Task: estimate the r²SCAN result for the (100) surface plane of In3 S2 Se2 (C2/m).
Answer: ionization potential (IP) 5.44 eV

Q: What does r²SCAN give for the (01-11) surface plane of Ba1 Li2 Te2 (P-3m1)?
A: The ionization potential (IP) is 4.67 eV.

Task: estimate the r2SCAN+rVV10 result for the (110) surface of cubic SrTiO3 (Pm-3m).
Answer: ionization potential (IP) 6.36 eV
In the lab, SrTiO3 (cubic perovskite, Pm-3m) shows an ionisation energy of 7.5 eV ((001) face, photoelectron spectroscopy).

Task: estimate the r²SCAN result for the (001) surface plane of Cl2 F5 Hg2 Rb3 (I4/mmm).
Answer: ionization potential (IP) 6.24 eV

Task: estimate the r²SCAN result for the (10-1) surface plane of Ni5 O6 (C2/m).
Answer: ionization potential (IP) 5.28 eV

Task: estimate the r2SCAN+rVV10 result for the (100) surface plane of α-scandium oxide hydroxide.
Answer: ionization potential (IP) 7.21 eV

Task: estimate the r²SCAN result for the (111) surface of antifluorite Rb2Se (Fm-3m).
Answer: ionization potential (IP) 3.15 eV

Q: What does r2SCAN+D4 give for the (01-15) surface of rhombohedral Bi2Se3 (R-3m)?
A: The ionization potential (IP) is 4.95 eV.

Q: What does r2SCAN+rVV10 give for the (01-18) surface plane of BaMg(CO3)2 (barium magnesium carbonate) (R-3c)?
A: The ionization potential (IP) is 6.09 eV.

Task: estimate the r²SCAN result for the (001) surface of Rb3Ca2F7 (I4/mmm).
Answer: ionization potential (IP) 6.85 eV

Q: What does r²SCAN give for the (100) surface plane of ordered Mg0.5Cd0.5SnP2 (I-4)?
A: The ionization potential (IP) is 5.16 eV.

Task: estimate the r²SCAN result for the (001) surface plane of Ag1 C1 Cs1 O3 (Ibca).
Answer: ionization potential (IP) 3.96 eV

Q: What does r²SCAN give for the (10-11) surface plane of As2 Ba2 O8 Sn1 (R-3m)?
A: The ionization potential (IP) is 4.88 eV.

Q: What does r2SCAN+rVV10 give for the (110) surface plane of MgPo (magnesium polonide) (F-43m)?
A: The ionization potential (IP) is 5.66 eV.

Q: What does r2SCAN+rVV10 give for the (001) surface plane of PdSeO3 (palladium(II) selenite) (C2/m)?
A: The ionization potential (IP) is 5.11 eV.

Task: estimate the r²SCAN result for the (100) surface plane of cadmium thiogallate (CdGa2S4).
Answer: ionization potential (IP) 6.57 eV

Q: What does r2SCAN+rVV10 give for the (110) surface plane of ordered BiSe0.5S2.5 (Cmcm)?
A: The ionization potential (IP) is 6.07 eV.

Task: estimate the r2SCAN+rVV10 result for the (110) surface plane of ZnAl2S4 (zinc aluminum sulfide) (I-4).
Answer: ionization potential (IP) 6.80 eV

Q: What does r2SCAN+rVV10 give for the (100) surface plane of O10 Ru3 Sr2 (C2/m)?
A: The ionization potential (IP) is 4.31 eV.

Q: What does r²SCAN give for the (10-12) surface of Ca6MnN5 (P63/mcm)?
A: The ionization potential (IP) is 2.13 eV.

Task: estimate the LDA result for the (0001) surface plane of ilmenite-type sodium metaniobate (R-3).
Answer: ionization potential (IP) 5.68 eV

Task: estimate the r²SCAN result for the (0001) surface plane of Bi6 O8 S1 (R-3).
Answer: ionization potential (IP) 5.50 eV

Q: What does r²SCAN give for the (010) surface plane of Be2 S3 Zn1 (Cc)?
A: The ionization potential (IP) is 6.51 eV.

Task: estimate the r2SCAN+rVV10 result for the (101) surface plane of Bi2 Ga1 In3 Se9 (P21/m).
Answer: ionization potential (IP) 5.12 eV

Q: What does r2SCAN+rVV10 give for the (130) surface plane of Ca2 Cd1 P2 (Cmc21)?
A: The ionization potential (IP) is 3.68 eV.

Task: estimate the r2SCAN+rVV10 result for the (10-11) surface plane of O6 Ta3 Ti1 (R-3).
Answer: ionization potential (IP) 4.40 eV

Task: estimate the r²SCAN result for the (20-1) surface of Ba16Sn7GeO32 (C2/m).
Answer: ionization potential (IP) 3.73 eV

Task: estimate the r2SCAN+rVV10 result for the (001) surface plane of RhI3 (rhodium triiodide) (C2/m).
Answer: ionization potential (IP) 5.79 eV

Q: What does r²SCAN give for the (101) surface plane of O5 Sr2 W1 (Pnma)?
A: The ionization potential (IP) is 5.15 eV.

Q: What does r²SCAN give for the (11-20) surface plane of ordered In0.5Al0.5N (P3m1)?
A: The ionization potential (IP) is 5.33 eV.

Task: estimate the r2SCAN+rVV10 result for the (112) surface of K2C2 (I41/acd).
Answer: ionization potential (IP) 3.54 eV

Task: estimate the r2SCAN+U+rVV10 result for the (011) surface plane of ziesite (copper divanadate).
Answer: ionization potential (IP) 8.17 eV